- rock-salt PbTe (Fm-3m): r2SCAN formation energy -0.51 eV per atom; vs expt.: formation enthalpy -73.2 kJ/mol, or -0.379 eV/atom (B1, 298 K)
- CuHgSe2O6 (P2_1/c): r2SCAN calculated VBM–CBM gap 1.72 eV
- GaTi2N MAX phase: vdW-DF2 isotropic shear modulus 91.3 GPa, E (polycrystalline average) 223 GPa, Poisson coefficient ν in the isotropic approximation 0.222, C11 251 GPa, C12 65.5 GPa, C13 84.1 GPa
- lanthanum zirconate pyrochlore: rVV10 isotropic shear modulus 83.1 GPa, E (polycrystalline average) 212 GPa, Poisson coefficient ν in the isotropic approximation 0.277, C11 263 GPa, C12 106 GPa, C13 106 GPa; vs expt.: shear modulus 94.2 GPa (pyrochlore, ceramic, 298 K, fully dense value, ultrasonic pulse-echo), Young's modulus 204.6 GPa (polycrystal, 98.75% dense, ultrasonic reflection), Poisson's ratio 0.268 (pyrochlore, 298 K, ultrasonic pulse-echo)
- carlinite (thallium(I) sulfide): r²SCAN, corrected for spin-orbit coupling formation energy -0.36 eV per atom; vs expt.: Tl2S (R-3): formation enthalpy -22.7 kcal/mol (298 K)
- siderite (FeCO3) (R-3c): BEEF-vdW Fe spin magnetic moment m_s 3.40 μ_B; vs expt.: ordered moment 5 μB (calcite type, for Fe, neutron diffraction)
- galena (lead sulfide): revPBE+D3 K_0 57 GPa; vs expt.: bulk modulus 58.6 GPa (galena, single crystal, 298 K, adiabatic)
- chalcopyrite CdSnAs2 (I-42d): r²SCANh C33 78.4 GPa, C44 37.0 GPa, C66 35.5 GPa
- Pt3Ho (Pm-3m): BLYP average volume per atom 18.4 Å3/atom; vs expt.: volume 16.71 Å³/atom (diffraction)
- thallium lead iodide (Cmcm), based on the r²SCAN-rVV10 crystal structure: LAK calculated VBM–CBM gap 2.64 eV; vs expt.: band gap 2.3 eV
- sodium iodide (Fm-3m): rVV10 longitudinal sound speed 2.91 km s⁻¹, transverse speed of sound 1.62 km s⁻¹, Θ_D 165 K; vs expt.: longitudinal speed of sound 2.72 km/s (298 K), transverse speed of sound 1.518 km/s (NaCl structure, polycrystal, derived from elastic constants and density, VRH average), Debye temperature 167 K (single crystal, from elastic constants, sound velocities measured down to 4.2 K)
- spinel cadmium indium sulfide: LAK a-axis lattice constant 11.040 Å; vs expt.: a = 10.82 Å
- BSb (F-43m): LDA calculated minimum direct band gap 2.89 eV
- sylvanite (AuAgTe4): SCAN isotropic shear modulus 20.1 GPa, E (polycrystalline average) 49.3 GPa, Poisson coefficient ν in the isotropic approximation 0.229, C11 61.0 GPa, C12 21.2 GPa, C13 20.6 GPa
- neodymium(III) telluride (Pnma): revPBE+D3 average volume per atom 31.2 Å3/atom; vs expt.: volume 31.72 Å³/atom (153 K, diffraction)
- half-Heusler titanium cobalt antimonide: optB88-vdW a-axis lattice constant 5.887 Å; vs expt.: a = 5.882 Å (half-Heusler, MgAgAs type, ceramic, 300 K, X-ray powder diffraction with Ge standard)
- gamma-CuBr (F-43m): vdW-DF2 long-wavelength transverse optical (TO) phonon frequency 92.0 1/cm; vs expt.: zone-centre TO phonon 133 cm⁻¹ (zincblende, single crystal, Raman scattering)
- Cd3Cs2Te4 (Ibam), based on the r²SCAN-rVV10 crystal structure: HLE17 calculated minimum direct band gap 2.42 eV; vs expt.: band gap 2.45 eV (single crystal, direct, undoped)
- ZnTe (F-43m): HSEsol isotropic shear modulus 25.7 GPa, E (polycrystalline average) 66.2 GPa, Poisson coefficient ν in the isotropic approximation 0.288, C11 74.5 GPa, C12 40.9 GPa, C13 40.9 GPa; vs expt.: shear modulus 23.4 GPa, Young's modulus 64 GPa (zincblende, isotropic polycrystal average), Poisson's ratio 0.31, C11 71.3 GPa (300 K), C12 42.3 GPa
- strontiofluorite (strontium fluoride): r²SCAN+D3 longitudinal sound speed 5.35 km s⁻¹, transverse speed of sound 2.88 km s⁻¹, Θ_D 380 K; vs expt.: longitudinal speed of sound 5.435 km/s (fluorite), transverse speed of sound 2.857 km/s (fluorite, 298 K, Hill average of single-crystal constants, ultrasonic pulse), Debye temperature 374.7 K (fluorite, 298 K, from elastic constants, Hill average of single-crystal constants, ultrasonic pulse)
- rock-salt barium telluride (Fm-3m), based on the r²SCAN-rVV10 crystal structure: r²SCAN0 calculated minimum direct band gap 3.59 eV
- BiO(IO3) (Pca21), on the r2SCAN+rVV10 structure: DD-r²SCANH with spin-orbit coupling calculated VBM–CBM gap 3.84 eV; vs expt.: optical gap 3.13 eV (orthorhombic, powder, 298 K, indirect, UV-vis diffuse reflectance)
- HgBaS2 (Pmc2_1): r²SCAN-L formation energy -1.33 eV per atom
- InTe (Fm-3m): vdW-DF-cx average volume per atom 29.6 Å3/atom; vs expt.: volume 29.22 Å³/atom (diffraction)
- rock-salt TaC (Fm-3m): MACE-MPA-0 (a learned potential that was trained on PBE), at its own relaxed structure and not DFT's average volume per atom 11.2 Å3/atom; vs expt.: volume 11.04 Å³/atom (diffraction)
- rutile SnO2 (P42/mnm): r²SCAN+D3 a-axis lattice constant 4.747 Å, c 3.196 Å; vs expt.: a = 4.74, c = 3.19 Å (rutile)
- PtCe (Cmcm): HSE06+D3 formation energy -1.25 eV per atom; vs expt.: formation enthalpy -207.6 kJ/mol (298 K, high temperature calorimetry)
- orthorhombic copper cadmium germanium sulfide: revPBE+D3 average volume per atom 19.3 Å3/atom; vs expt.: volume 19.85 Å³/atom (diffraction)
- K2NiF4-type distrontium ruthenate: vdW-DF-cx Ru spin magnetic moment m_s 0.17 μ_B
- β-GaNi: PBE average volume per atom 12.5 Å3/atom; vs expt.: volume 12.09 Å³/atom (diffraction)
- GdAs (Fm-3m): r²SCAN0 calculated minimum direct band gap 1.40 eV
- Fe4CaSb12 skutterudite: MS2 a-axis lattice constant 9.125 Å; vs expt.: a = 9.14 Å (powder, 3 K, diffraction)